Calculated properties

| formula | space group | case | method | remark | calculated Eg^dir [eV] | measured |
|---|---|---|---|---|---|---|
| Cd5S3SeTe | Imm2, No. 44 | under 8 GPa | HSE06+D3(BJ) | - | 1.672 | - |
| PbSiC2 | P3m1, No. 156 | - | PBE | - | 0.292 | - |
| BN | P63/mmc | - | HSEsol | - | 4.859 | BN (hexagonal layered, P63/mmc): smallest direct gap = 6.36 eV (film, 300 K, photocurrent excitation spectroscopy) |
| wurtzite Si0.5Ge0.5 | - | uniaxially strained by -3% along [11-20] | PBEsol | doubtful: the gap is so narrow that the bands may be crossed or inverted | 0.288 | - |
| CdZn3Se2Te2 | Pm, No. 6 | under 1 GPa | HSE06@PBE | - | 1.480 | - |
| PbBr2 | P4_2/mnm, No. 136 | - | GW (G0W0@PBE) | - | 3.893 | PbBr2 (Pnma): band gap = 4.1 eV (8 K, two-photon excitation spectroscopy) |
| AgSbSe2 | P3m1 | - | HSE06 | - | 0.779 | - |
| KLuHf2Se6 | Amm2, No. 38 | - | HSE06@PBE | - | 1.697 | - |
| Sr2TiSnO6 | Amm2 | - | HSEsol | - | 4.626 | - |
| SiO2 | C2, No. 5 | - | HSE06@PBE | - | 7.473 | SiO2 (P42/mnm): optical gap = 8.75 eV (single crystal, 290 K, optical absorption threshold) |
| AlN | F-43m, No. 216 | under 3 GPa | B3LYP | - | 6.100 | AlN (F-43m): smallest direct gap = 5.93 eV (film, spectroscopic ellipsometry) |
| WTe2 | - | sheet | r²SCAN+rVV10 | - | 1.164 | - |
| Ba2HfPbO6 | P4/mmm | - | HSEsol | - | 2.623 | - |
| ordered Hf0.75Zr0.25O2 | P-42m, No. 111 | - | HSE06@PBE | - | 6.496 | - |
| Sr2SnGeF8 | P4mm, No. 99 | in the Ba2SnGeF8 lattice | HSE06@PBE | - | 4.885 | - |
| CaAl2HfO6 | Imm2 | at 8 GPa | GLLB-SC | - | 7.099 | - |